An isolated sheet of 2H-tantalum disulfide (4 layers) was studied in SCAN, where its WF equals 6.1 eV. Experimentally, TaS2 (P63/mmc) has a work function of 5.6 eV.